{"compound": "Zn2SSe", "space_group": "P-4m2", "system": "+1% biaxial strain in the (001) plane", "method": "GGA-PBEsol", "calculated band gap [eV]": 1.33}
{"compound": "cubic lanthanum aluminium oxide", "space_group": "Pm-3m", "method": "SCAN", "volume [Å³/atom]": 10.9, "lab value": "volume 11.08 Å³/atom (diffraction)"}
{"compound": "hexagonal NaGaSe2", "space_group": "P-6m2", "method": "revPBE+D3(BJ)", "remark": "doubtful: the cell isn't fully relaxed", "calculated band gap [eV]": 0.00}
{"compound": "CuSnO2", "system": "2D slab, +2.25% biaxial strain in its plane", "method": "r²SCAN", "remark": "doubtful", "work function [eV]": 5.41}
{"compound": "AlGa3N4", "space_group": "Pmm2", "method": "DFT-LDA", "volume [Å³/atom]": 12.7}
{"compound": "Te", "space_group": "Pm-3m", "method": "PBE+D3(BJ)", "volume [Å³/atom]": 31.4, "lab value": "Te (P3121): volume 33.99 Å³/atom (diffraction)"}
{"compound": "elpasolite Cs2KInF6", "space_group": "Fm-3m", "method": "DFT-LDA", "calculated smallest direct gap [eV]": 5.838}
{"compound": "PdTe2", "space_group": "Pa-3", "method": "rev-vdW-DF2", "density [g/cm³]": 8.182, "mean distance to the nearest neighbour [Å]": 2.744, "lattice constant a [Å]": 6.646, "mean distance from the Te site to its 3 nearest neighbours [Å]": 2.744, "lab value": "PdTe2 (Cd(OH)2 (C6) type, P-3m1): density 8.3 g/cm³ (single crystal, X-ray density)"}
{"compound": "cubic Co3NiTi4", "space_group": "Im-3m", "method": "PET-OMat-S (machine-learned potential)", "longitudinal speed of sound in a polycrystal [km/s]": 5.506, "transverse speed of sound in a polycrystal [km/s]": 2.399, "elastic Debye temperature [K]": 340.6}
{"compound": "alpha-platinic oxide", "space_group": "P-3m1", "system": "+2.4% biaxial strain in the (0001) plane", "method": "PET-MAD-S 1.6+D3(BJ) (machine-learned potential)", "volume [Å³/atom]": 11.6}
{"compound": "orthorhombic Hf2ZrTiO8", "space_group": "Pmm2", "method": "GGA-PBE", "hole mass (harmonic mean over directions) [m_e]": 2.886}
{"compound": "HfZrTi2O8", "space_group": "P-4m2", "system": "-2.4% biaxial strain in the (110) plane", "method": "GGA-PBE", "calculated smallest direct gap [eV]": 2.374}
{"compound": "FeCo5", "space_group": "P2/m", "system": "+1.2% shear strain between [010] and [001]", "method": "EAM (force field)", "energy relative to the unstrained cell [meV/atom]": 0.124, "shear stress [GPa]": 0.543}
{"compound": "tetragonal PbWO4 (lead tungsten oxide)", "space_group": "I41/amd", "method": "GGA-PBE", "elastic Debye temperature [K]": 198.6}
{"compound": "rhombohedral InMnF3", "space_group": "R3m", "method": "LAK", "largest spin moment on one atom [μB]": 4.629}
{"compound": "trigonal HfTiNbN3", "space_group": "P-3m1", "system": "P-3m1 order with 33% unlike pairs", "method": "PET-OMat-S (machine-learned potential)", "bulk modulus [GPa]": 269}
{"compound": "orthorhombic Li2Ta2P3Cl3", "space_group": "Amm2", "method": "WC", "volume [Å³/atom]": 17.9}
{"compound": "hexagonal Co2AlNi", "space_group": "P-6m2", "method": "GGA-PBE", "density [g/cm³]": 7.251, "mean distance to the nearest neighbour [Å]": 2.479, "lattice constant a [Å]": 2.604, "lattice constant c [Å]": 7.939, "mean distance from the Al site to its 12 nearest neighbours [Å]": 2.558}
{"compound": "monoclinic Pt4S3Se3Te2", "space_group": "Pm", "system": "-1.6% uniaxial strain along [010]", "method": "r²SCAN", "density of states within about 0.4 eV of the Fermi level [states/eV per atom]": 0.183}
{"compound": "trigonal AlYO3", "space_group": "P3m1", "system": "at 4.5 GPa", "method": "GGA-PBEsol", "calculated smallest direct gap [eV]": 3.313}
{"compound": "tetragonal ZnO (zinc monoxide)", "space_group": "P4/mmm", "system": "-1% biaxial strain in the (001) plane", "method": "rev-vdW-DF2", "calculated band gap [eV]": 0.00, "lab value": "unstrained ZnO (P63mc): band gap 3.35 eV (300 K)"}
{"compound": "trigonal ordered TaTe0.25Se1.75", "space_group": "P3m1", "method": "PBE+D3(BJ)", "density of states within about 0.4 eV of the Fermi level [states/eV per atom]": 0.668}
{"compound": "trigonal Ni3AgIn6", "space_group": "P3m1", "system": "-3.6% biaxial strain in the (11-20) plane, other dimensions held", "method": "GGA-PBE", "density of states within about 0.2 eV of the Fermi level [states/eV per atom]": 0.246}
{"compound": "rhombohedral PtCoCu2", "space_group": "R3m", "method": "EAM (force field)", "volume [Å³/atom]": 12.3}
{"compound": "Sr2HfTiO6", "space_group": "Pmm2", "method": "GGA-PBE", "formation energy [eV/atom]": -3.26}
{"compound": "trigonal Co5Ag6Au", "space_group": "P3m1", "system": "on the lattice of Co5Ag6Cu", "method": "BLYP", "magnetic moment [μB/atom]": 0.72}
{"compound": "orthorhombic HfMoTiN3", "space_group": "Imm2", "method": "GGA-PBEsol", "density [g/cm³]": 9.866, "mean distance to the nearest neighbour [Å]": 2.135, "lattice constant a [Å]": 3.041, "lattice constant b [Å]": 4.338, "lattice constant c [Å]": 9.297, "mean distance from the Mo site to its 6 nearest neighbours [Å]": 2.201}
{"compound": "monoclinic PtCu3Sn4", "space_group": "P2/m", "method": "DFT-LDA", "formation energy [eV/atom]": -0.12}
{"compound": "TaC", "space_group": "P3m1", "method": "GGA-PBEsol", "volume [Å³/atom]": 13.7, "lab value": "TaC (Fm-3m): volume 11.04 Å³/atom (diffraction)"}
{"compound": "orthorhombic PbZrO3 (lead(II) zirconate)", "space_group": "Amm2", "system": "-1.6% biaxial strain in the (001) plane", "method": "r²SCAN", "electron effective mass [m_e]": 0.36}
{"compound": "Suzuki-type Li6MgCl8", "space_group": "Fm-3m", "method": "PET-MAD-S 1.6 (machine-learned potential)", "shear modulus (Hill average) [GPa]": 20.07, "Young's modulus (Hill average) [GPa]": 49.41, "elastic constant C11 [GPa]": 53.03, "elastic constant C12 [GPa]": 19.44, "elastic constant C44 [GPa]": 22.60}
{"compound": "tetragonal BaNi2As2", "system": "at 3 GPa", "method": "PET-OMat-S (machine-learned potential)", "volume [Å³/atom]": 19.4}